DFT results

calcium thallium scandium nitride (CaTlScN₂) (R3m, No. 160), (112̄0) face, 6.8 Å film; HSEsol; electron affinity: 2.11 eV
Al₂O₃ (aluminum(III) oxide), (0001)-oriented slab, about 9 Å thick, with Ga for the outermost Al; RPBE; electron affinity: 2.20 eV
α-SnSe (Pnma), sheet, 3 layers; HSE06@PBE; electron affinity: 3.44 eV [experiment: SnSe (orthorhombic (GeS-type, Pnma)): electron affinity 4.03 eV ((100) face, photoemission plus optical absorption)]
(112̄0)-oriented Sn₃Ge₂Si surface (P3m1, No. 156), 8.6 Å film, hydrogen-capped; PBEsol; electron affinity: 3.79 eV